First-principles data

According to PET-MAD-S 1.6+D3(BJ) (machine-learned potential), AlInCl₆ (C2) has a mean atomic volume of 24 A^3/atom.

According to PET-MAD-S 1.6 (machine-learned potential), KFr₃BrCl₃ (Amm2) has an E_form of -2.1 eV/atom.

According to r²SCAN, CoScC (P4₂/mmc) (AFM stacking of FM (110) layers) (remark: doubtful) has a magnetization M of 0.0 Bohr magnetons per atom.

According to LDA, Zr₂HfBa₃As₆ (C2/m) (remark: doubtful: it includes the strain energy of another functional's geometry) has an E_form of -1.1 eV/atom.

According to HSE, Cd4S3Se (Pc) has an E_form of -0.7 eV/atom.

At the MN12-SX level, C₄₀H₂₄S₂ (P1̄) (external pressure of 3 GPa) shows a calculated band gap of 1.0 eV. When C40H24S2 (P-1) is measured, the optical gap is 1.81 eV (film, UV-vis absorption onset).

According to LDA, PdNi2Au2In (P3m1) has an E_form of 0.0 eV/atom.

According to r2SCAN+D3(BJ), MoVS₂Se₂ (R3m) (biaxially strained by -2.4% in the (0001) plane, cell otherwise fixed) has a DOS within ~0.2 eV of EF of 0.131 states/eV per atom, a DOS spin polarization near EF of -59.16 %, a largest local magnetic moment (spin contribution) of 0.961 μ_B, a total energy per atom referenced to zero strain of 17.41 meV/atom and a direction-averaged in-plane stress σip (positive for tension) of -6.332 GPa.

At the r2SCAN+D3(BJ) level, C17H22B10 (P-1) (at 0.5 GPa) (remark: doubtful: the cell isn't fully relaxed) shows a CBM effective mass of 4.64 m0.

According to LDA, Pd9InPb2 (P-3m1) has a DOS within ~0.4 eV of EF of 0.683 states/eV per atom.

At the vdW-DF2 level, C₄Br₂F₆Te (C2/c) (external pressure of 1.5 GPa) shows a calculated Eg^dir of 2.528 eV.

According to r2SCAN+D3(BJ), BS (P3̄m1) has a mean atomic volume of 14 A^3/atom.